First-principles data

DFT (PBE) gives SrAu3Ge (space group P4mm) a volume per atom of 23 Å^3/atom. When SrAu3Ge (P4/nmm) is measured, the volume is 21.63 Å³/atom (295 K, diffraction).